{"compound": "vacancy-ordered double perovskite Rb2TeCl6", "space_group": "Fm-3m", "method": "r2SCAN+rVV10", "mean atomic volume [Å^3/atom]": 29.0, "experiment": "volume = 29.66 Å³/atom (diffraction)"}
{"compound": "CdPa2O6", "space_group": "I41/amd", "method": "DFT (r2SCAN)", "mean atomic volume [Å^3/atom]": 17.4}
{"compound": "LiPdH", "space_group": "P4/mmm", "method": "DFT (r2SCAN)", "mean atomic volume [Å^3/atom]": 10.0}
{"compound": "CrPtSb", "space_group": "P213", "system": "non-spin-polarized", "method": "DFT (r2SCAN)", "mean atomic volume [Å^3/atom]": 18.6}